DFT results

AlO5Ti2 (space group Cmcm) by DFT-r2SCAN → largest local moment 0.34 μ_B, saturation magnetization 0.13 T, Fermi-level spin polarization magnitude 100 %, energetic preference for ferromagnetism over the lowest-lying alternative ordering 5 meV per magnetic atom
Heusler Co2MnSb (space group Fm-3m) by DFT-r2SCAN → largest local moment 3.60 μ_B, saturation magnetization 1.31 T, Fermi-level spin polarization magnitude 100 %, energetic preference for ferromagnetism over the lowest-lying alternative ordering 210 meV per magnetic atom
CdNSc2 (space group Cmcm) by DFT-r2SCAN (remark: the magnetic order is undecided) → largest local moment 0.04 μ_B, saturation magnetization 0.02 T, Fermi-level spin polarization magnitude 15 %, energetic preference for ferromagnetism over the lowest-lying alternative ordering 0.0 meV per magnetic atom
Ge2V (space group P6222) by DFT-r2SCAN → largest local moment 0.43 μ_B, saturation magnetization 0.11 T, Fermi-level spin polarization magnitude 34 %, energetic preference for ferromagnetism over the lowest-lying alternative ordering 7 meV per magnetic atom
Ba4P (space group Fdd2) by DFT-r2SCAN → largest local moment 0.05 μ_B, saturation magnetization 0.04 T, Fermi-level spin polarization magnitude 22 %
AlMnTh (space group Imma) by r2SCAN+rVV10 → largest local moment 3.73 μ_B, saturation magnetization 0.00 T, Fermi-level spin polarization magnitude 0.00 %, energetic preference for ferromagnetism over the lowest-lying alternative ordering -73 meV per magnetic atom
AlCu2MnSe4 (space group I-4) by DFT-r2SCAN → largest local moment 4.12 μ_B, saturation magnetization 0.27 T, Fermi-level spin polarization magnitude 100 %, energetic preference for ferromagnetism over the lowest-lying alternative ordering 59 meV per magnetic atom
Ni4O8Sr (space group R-3m) by r2SCAN+U → largest local moment 1.68 μ_B, saturation magnetization 0.00 T, energetic preference for ferromagnetism over the lowest-lying alternative ordering -3 meV per magnetic atom
In3Sc7 (space group Immm) by r2SCAN+rVV10 (remark: the magnetic order is undecided) → largest local moment 0.45 μ_B, saturation magnetization 0.19 T, Fermi-level spin polarization magnitude 68 %, energetic preference for ferromagnetism over the lowest-lying alternative ordering 2 meV per magnetic atom
D019 Fe3Ge by DFT-r2SCAN → largest local moment 2.66 μ_B, saturation magnetization 1.82 T, Fermi-level spin polarization magnitude 25 %, energetic preference for ferromagnetism over the lowest-lying alternative ordering 66 meV per magnetic atom; vs experiment: ordered moment = 2 μB (hexagonal kagome, Mn3Sn type, for Fe), saturation moment per atom = 1.65 μB (Ni3Sn type (D019), extrapolated to 0 K)
La5RhIn2 (space group I4/mcm) by r2SCAN+rVV10 → largest local moment 0.22 μ_B, saturation magnetization 0.06 T, Fermi-level spin polarization magnitude 42 %
CoPd5 (space group C2/m) by DFT-r2SCAN → largest local moment 2.37 μ_B, saturation magnetization 0.49 T, Fermi-level spin polarization magnitude 68 %, energetic preference for ferromagnetism over the lowest-lying alternative ordering 49 meV per magnetic atom
Fe3NiP4 (space group Pm) by DFT-r2SCAN → largest local moment 1.34 μ_B, saturation magnetization 0.20 T, Fermi-level spin polarization magnitude 30 %, energetic preference for ferromagnetism over the lowest-lying alternative ordering -17 meV per magnetic atom
As2CuO8Sr2 (space group C2/m) by r2SCAN+U (remark: the magnetic order is undecided) → largest local moment 0.69 μ_B, saturation magnetization 0.07 T, energetic preference for ferromagnetism over the lowest-lying alternative ordering 0.0 meV per magnetic atom
L10 NiPt (space group P4/mmm) by DFT-r2SCAN → largest local moment 0.97 μ_B, saturation magnetization 0.57 T, Fermi-level spin polarization magnitude 61 %, energetic preference for ferromagnetism over the lowest-lying alternative ordering 37 meV per magnetic atom; vs experiment: Ni0.5Pt0.5 (alloy, Fm-3m): ordered moment = 0.28 μB (for Ni, magnetic diffuse neutron scattering); NiPt (disordered, Fm-3m): saturation moment per atom = 0.25 μB (disordered, vibrating sample magnetometer)
HfO4V (space group P2/c) by r2SCANh (remark: the magnetic order is undecided) → largest local moment 0.77 μ_B, saturation magnetization 0.00 T, energetic preference for ferromagnetism over the lowest-lying alternative ordering -1 meV per magnetic atom
In9Rh4Sc11 (space group Cmmm) by r2SCAN+rVV10 (remark: the magnetic order is undecided) → largest local moment 0.29 μ_B, saturation magnetization 0.02 T, Fermi-level spin polarization magnitude 1 %, energetic preference for ferromagnetism over the lowest-lying alternative ordering 1 meV per magnetic atom
MnPt3 (space group I4/mmm) by DFT-r2SCAN → largest local moment 4.02 μ_B, saturation magnetization 0.00 T, Fermi-level spin polarization magnitude 0.00 %, energetic preference for ferromagnetism over the lowest-lying alternative ordering -90 meV per magnetic atom; vs experiment: MnPt3 (AuCu3 type, Pm-3m): saturation magnetisation = 0.8 T (80 K); MnPt3 (Cu3Au type, Pm-3m): ordered moment = 3.64 μB (for Mn)
Mg4MnS5 (space group I-4) by r2SCAN+rVV10 → largest local moment 4.22 μ_B, saturation magnetization 0.00 T, energetic preference for ferromagnetism over the lowest-lying alternative ordering -1 meV per magnetic atom
brannerite-type MnO6V2 (space group C2/m) by r2SCAN+U (remark: the magnetic order is undecided) → largest local moment 4.10 μ_B, saturation magnetization 0.57 T, energetic preference for ferromagnetism over the lowest-lying alternative ordering 0.0 meV per magnetic atom
Si2TiZr2 (space group P4/mbm) by DFT-r2SCAN → largest local moment 0.78 μ_B, saturation magnetization 0.00 T, Fermi-level spin polarization magnitude 0.00 %, energetic preference for ferromagnetism over the lowest-lying alternative ordering -31 meV per magnetic atom
Fe3Pt4Cu (space group P4/mmm) by DFT-r2SCAN → largest local moment 3.45 μ_B, saturation magnetization 1.19 T, Fermi-level spin polarization magnitude 48 %, energetic preference for ferromagnetism over the lowest-lying alternative ordering 9 meV per magnetic atom
Ba2CuO3 (space group Immm) by r2SCAN+rVV10 → largest local moment 0.41 μ_B, saturation magnetization 0.00 T, energetic preference for ferromagnetism over the lowest-lying alternative ordering -50 meV per magnetic atom
NiO6TeTi (space group P-31c) by r2SCAN+U → largest local moment 1.76 μ_B, saturation magnetization 0.00 T, energetic preference for ferromagnetism over the lowest-lying alternative ordering -4 meV per magnetic atom
Li5O10Ti2V3 (space group P-1) by r2SCAN+U (remark: the magnetic order is undecided) → largest local moment 2.03 μ_B, saturation magnetization 0.13 T, energetic preference for ferromagnetism over the lowest-lying alternative ordering -161 meV per magnetic atom
CrTe4V2 (space group Cm) by r2SCAN+rVV10 → largest local moment 3.32 μ_B, saturation magnetization 0.55 T, Fermi-level spin polarization magnitude 95 %, energetic preference for ferromagnetism over the lowest-lying alternative ordering 17 meV per magnetic atom
Sr2MgIrO6 (space group I4/m) by DFT-r2SCAN → largest local moment 1.13 μ_B, saturation magnetization 0.00 T, energetic preference for ferromagnetism over the lowest-lying alternative ordering -83 meV per magnetic atom
YSc4Zr (space group Amm2) by DFT-r2SCAN (remark: the magnetic order is undecided) → largest local moment 0.29 μ_B, saturation magnetization 0.00 T, Fermi-level spin polarization magnitude 0.00 %, energetic preference for ferromagnetism over the lowest-lying alternative ordering -1 meV per magnetic atom
LaCu3Cr4O12 (space group Im-3) by r2SCANh → largest local moment 2.28 μ_B, saturation magnetization 0.00 T, energetic preference for ferromagnetism over the lowest-lying alternative ordering -83 meV per magnetic atom; vs experiment: ordered moment = 1.6 μB (for Cr, 5 K, neutron powder diffraction)
OPb2Ti6 (space group P-3m1) by DFT-r2SCAN (remark: the magnetic order is undecided) → largest local moment 0.38 μ_B, saturation magnetization 0.00 T, Fermi-level spin polarization magnitude 0.00 %, energetic preference for ferromagnetism over the lowest-lying alternative ordering -3 meV per magnetic atom
CSc2 (space group R-3m) by DFT-r2SCAN (remark: the magnetic order is undecided) → largest local moment 0.02 μ_B, saturation magnetization 0.04 T, Fermi-level spin polarization magnitude 37 %
Ni2Ti (space group Fd-3m) by DFT-r2SCAN (remark: the magnetic order is undecided) → largest local moment 0.27 μ_B, saturation magnetization 0.04 T, Fermi-level spin polarization magnitude 24 %, energetic preference for ferromagnetism over the lowest-lying alternative ordering 2 meV per magnetic atom